{"compound": "NaMnO2", "space_group": "P2/c", "system": "+0.75% uniaxial deformation along [001]", "lab value": "unstrained NaMnO2 (C2/m): ordered moment = 2.92 μB (for Mn, neutron powder diffraction)", "method": "hybrid DFT (HSE06)", "highest spin moment of any atom [μ_B]": 3.716}
{"compound": "InAlWO6", "space_group": "P-31c", "system": "under biaxial strain of -1.2% in the (11-20) plane", "method": "MACE-MPA-0+D3(BJ) (machine-learned potential)", "volume [Å³ per atom]": 11}
{"compound": "AgAlS2", "space_group": "R3m", "method": "DFT (r2SCAN)", "median of the optical transition energies [eV]": 6.344}
{"compound": "CuAs2O4", "space_group": "P42/mbc", "system": "+1.5% biaxial strain in (110), no Poisson relaxation", "method": "r2SCAN+D3(BJ)", "highest spin moment of any atom [μ_B]": 0.677, "E_strained − E_unstrained [meV atom⁻¹]": 2.272, "half-trace of the in-plane stress tensor (compression negative) [GPa]": 1.972}
{"compound": "Sc2GeO2", "space_group": "I4/mmm", "method": "BEEF-vdW", "volume [Å³ per atom]": 16}
{"compound": "B11 TiAu", "space_group": "P4/nmm", "system": "+0.8% uniaxial strain along [001]", "lab value": "unstrained TiAu (Pm-3m): volume = 17.23 Å³/atom (diffraction)", "method": "r2SCAN-L", "volume [Å³ per atom]": 17}
{"compound": "Ti4C3As", "space_group": "R-3m", "method": "PET-OMAD-S (machine-learned potential)", "elastic tensor component C44 [GPa]": 78.53, "Hill-averaged Poisson ratio": 0.295, "vL (polycrystal) [km s⁻¹]": 7.506, "transverse acoustic velocity vT in polycrystalline form [km s⁻¹]": 4.048, "elastic Debye temperature θD [K]": 595.6}
{"compound": "LaZrN2", "space_group": "P4/mmm", "method": "PET-OMat-S (machine-learned potential)", "heat of formation [eV per atom]": -1.3}
{"compound": "Ag4PbGeSe2Te4", "space_group": "Cm", "method": "DFT (r2SCAN)", "heat of formation [eV per atom]": -0.1}
{"compound": "Hf3NbC2Si2", "space_group": "P3m1", "system": "+1.5% uniaxial deformation along [1-100]", "method": "DFT (PBEsol)", "D(E) averaged from about 0.2 eV below to about 0.2 eV above EF [states/eV per atom]": 0.443, "E_strained − E_unstrained [meV atom⁻¹]": 1.430, "uniaxial stress (tension positive) [GPa]": 2.590}
{"compound": "CdO", "space_group": "Pm-3m", "system": "at 12 GPa", "lab value": "CdO (Fm-3m) at ambient pressure: volume = 12.95 Å³/atom (diffraction)", "method": "M06-SX", "volume [Å³ per atom]": 11}
{"compound": "In2Ga2P3As", "space_group": "Pm", "method": "DFT (PBEsol)", "volume [Å³ per atom]": 23}